DFT results

Within GGA-PBEsol, Co3NiAl4 [Im-3m] is found to have a density of 6.258 g/cm³, a mean distance to the nearest neighbour of 2.455 Å, a lattice constant a of 5.670 Å, a mean distance from Ni to its 8 nearest neighbours of 2.455 Å and a mean distance from Co to its 8 nearest neighbours of 2.455 Å. NiAs-type TiAs [P63/mmc] was studied in GGA-PBEsol, where its density equals 5.968 g/cm³, its mean distance to the nearest neighbour equals 2.576 Å, its lattice constant a equals 3.602 Å, its lattice constant c equals 6.081 Å and its mean distance from the Ti site to its 8 nearest neighbours equals 2.692 Å. In experiments on it, a = 3.645, c = 6.109 Å (β, anti-NiAs type, 298 K). Within GGA-PBEsol, TaTiC2 [P4/nmm] (2 + 2 superlattice) is found to have a density of 10.01 g/cm³, a mean distance to the nearest neighbour of 2.134 Å, a lattice constant a of 3.097 Å, a lattice constant c of 8.743 Å, a mean distance from Ta to its 6 nearest neighbours of 2.196 Å and a mean distance from Ti to its 6 nearest neighbours of 2.182 Å. rhombohedral CsO3Cl [R3m] was studied in r²SCAN, where its density equals 3.698 g/cm³, its mean distance to the nearest neighbour equals 1.838 Å, its lattice constant a equals 6.417 Å, its lattice constant c equals 8.174 Å and its mean distance from the Cs site to its 9 nearest neighbours equals 3.260 Å. Experimentally, CsO3Cl (R3m) has a density of 3.57 g/cm³ and a = 6.424, c = 8.254 Å. Within GGA-PBEsol, cubic ordered Zn0.25Hg0.75Se [P-43m] is found to have a density of 7.498 g/cm³, a mean distance to the nearest neighbour of 2.535 Å, a lattice constant a of 6.016 Å, a mean distance from Zn to its 4 nearest neighbours of 2.462 Å and a mean distance from Hg to its 4 nearest neighbours of 2.656 Å. diamond (C) (-1% biaxial strain in the (001) plane) was studied in GGA-PBEsol, where its density equals 3.608 g/cm³, its mean distance to the nearest neighbour equals 1.531 Å, its shortest distance from C to its first shell of neighbours equals 1.531 Å, its longest distance from C to its first shell of neighbours equals 1.531 Å and its strain normal to the (001) plane equals 0.267 %. In the lab, unstrained C (diamond, Fd-3m) shows a density of 3.52 g/cm³ (300 K). Within GGA-PBEsol, YAuGa [P63/mmc] is found to have a density of 9.761 g/cm³, a mean distance to the nearest neighbour of 2.760 Å, a lattice constant a of 4.472 Å, a lattice constant c of 6.984 Å and a mean distance from the Ga site to its 3 nearest neighbours of 2.582 Å. Within GGA-PBEsol, HfScN2 [P4/nmm] (2 + 2 superlattice) is found to have a density of 9.285 g/cm³, a mean distance to the nearest neighbour of 2.203 Å, a lattice constant a of 3.166 Å, a lattice constant c of 8.974 Å, a mean distance from Hf to its 6 nearest neighbours of 2.240 Å and a mean distance from Sc to its 6 nearest neighbours of 2.242 Å. tetragonal KCuTe [P4/nmm] was studied in GGA-PBEsol, where its density equals 4.854 g/cm³, its mean distance to the nearest neighbour equals 2.917 Å, its lattice constant a equals 4.523 Å, its lattice constant c equals 7.702 Å and its mean distance from the Cu site to its 4 nearest neighbours equals 2.685 Å. Within GGA-PBEsol, cubic ordered PbSe0.75S0.25 [Pm-3m] is found to have a density of 8.189 g/cm³, a mean distance to the nearest neighbour of 3.030 Å, a lattice constant a of 6.060 Å, a mean distance from Se to its 6 nearest neighbours of 3.030 Å and a mean distance from S to its 6 nearest neighbours of 3.030 Å. B1 YS was studied in GGA-PBEsol, where its density equals 4.936 g/cm³, its mean distance to the nearest neighbour equals 2.730 Å, its lattice constant a equals 5.460 Å and its mean distance from the S site to its 6 nearest neighbours equals 2.730 Å. Experimentally, it has a density of 4.95 g/cm³ (cubic, theoretical density) and a = 5.466 Å. Within GGA-PBEsol, CsCl-type RhIn [Pm-3m] is found to have a density of 11.15 g/cm³, a mean distance to the nearest neighbour of 2.762 Å, a lattice constant a of 3.189 Å and a mean distance from the In site to its 8 nearest neighbours of 2.762 Å. In experiments on RhIn (Pm-3m), a = 3.2 Å (CsCl type (B2)). B2 BePd was studied in GGA-PBEsol, where its density equals 8.739 g/cm³, its mean distance to the nearest neighbour equals 2.424 Å, its lattice constant a equals 2.799 Å and its mean distance from the Be site to its 8 nearest neighbours equals 2.424 Å. When it is measured, the density is 8.54 g/cm³ (X-ray density) and a = 2.819 Å (cubic). Na3LiBr4 [Pm-3m] was studied in GGA-PBEsol, where its density equals 3.317 g/cm³, its mean distance to the nearest neighbour equals 2.914 Å, its lattice constant a equals 5.828 Å, its mean distance from Na to its 6 nearest neighbours equals 2.914 Å and its mean distance from Li to its 6 nearest neighbours equals 2.914 Å. monoclinic ordered Cs0.5Rb1.5PdC2 [Cm] was studied in GGA-PBEsol, where its density equals 4.075 g/cm³, its mean distance to the nearest neighbour equals 2.169 Å, its lattice constant a equals 14.04 Å, its lattice constant b equals 5.399 Å, its lattice constant c equals 9.373 Å and its β of the conventional cell equals 131.8 °. Within GGA-PBEsol, InB2P3 [I-4m2] is found to have a density of 4.147 g/cm³, a mean distance to the nearest neighbour of 2.088 Å, a lattice constant a of 3.420 Å, a lattice constant c of 15.71 Å and a mean distance from the B site to its 4 nearest neighbours of 2.019 Å. Within GGA-PBEsol, breithauptite (NiSb) [P63/mmc] is found to have a density of 8.900 g/cm³, a mean distance to the nearest neighbour of 2.564 Å, a lattice constant a of 3.915 Å, a lattice constant c of 5.072 Å and a mean distance from the Sb site to its 6 nearest neighbours of 2.592 Å. Experiment gives it a density of 8.74 g/cm³ (breithauptite, X-ray density) and a = 3.942, c = 5.155 Å (NiAs type). Within GGA-PBEsol, cubic ZnO [F-43m] is found to have a density of 5.735 g/cm³, a mean distance to the nearest neighbour of 1.971 Å, a lattice constant a of 4.551 Å and a shortest distance from Zn to another atom of 1.971 Å. Experiment gives it a = 4.47 Å (zinc-blende). Experiment gives ZnO (P63mc) a density of 5.61 g/cm³ (bulk). Within GGA-PBEsol, tetragonal Na2ClF [P4/mmm] is found to have a density of 2.310 g/cm³, a mean distance to the nearest neighbour of 2.612 Å, a mean distance from Cl to its 6 nearest neighbours of 2.623 Å and a mean distance from F to its 6 nearest neighbours of 2.623 Å. Within GGA-PBEsol, trigonal Nb2Mo [P-3m1] is found to have a density of 9.368 g/cm³, a mean distance to the nearest neighbour of 2.764 Å, a lattice constant a of 4.511 Å, a lattice constant c of 2.835 Å and a mean distance from the Nb site to its 8 nearest neighbours of 2.789 Å. Within r²SCAN, rhombohedral HfTiWC2 [R3m] is found to have a density of 11.52 g/cm³, a mean distance to the nearest neighbour of 2.172 Å, a lattice constant a of 3.121 Å, a lattice constant c of 22.25 Å and a mean distance from the Ti site to its 6 nearest neighbours of 2.202 Å. hexagonal WVN2 [P-6m2] was studied in GGA-PBEsol, where its density equals 11.78 g/cm³, its mean distance to the nearest neighbour equals 2.104 Å, its lattice constant a equals 2.802 Å, its lattice constant c equals 5.449 Å and its mean distance from the V site to its 6 nearest neighbours equals 2.093 Å. Within GGA-PBEsol, 3C-SiC [F-43m] (+1.6% uniaxial strain along [110]) is found to have a density of 3.170 g/cm³, a mean distance to the nearest neighbour of 1.891 Å, a shortest distance from Si to its first shell of neighbours of 1.891 Å, a longest distance from Si to its first shell of neighbours of 1.903 Å and a mean transverse strain of -0.259 %. When unstrained SiC (β (3C), F-43m) is measured, the density is 3.21 g/cm³ (293 K). zinc-blende ZnS [F-43m] (+0.8% biaxial strain in the (001) plane) was studied in GGA-PBEsol, where its density equals 4.199 g/cm³, its mean distance to the nearest neighbour equals 2.322 Å, its shortest distance from S to its first shell of neighbours equals 2.322 Å and its longest distance from S to its first shell of neighbours equals 2.322 Å. In experiments on unstrained ZnS (sphalerite, F-43m), the density is 4 g/cm³ (298 K).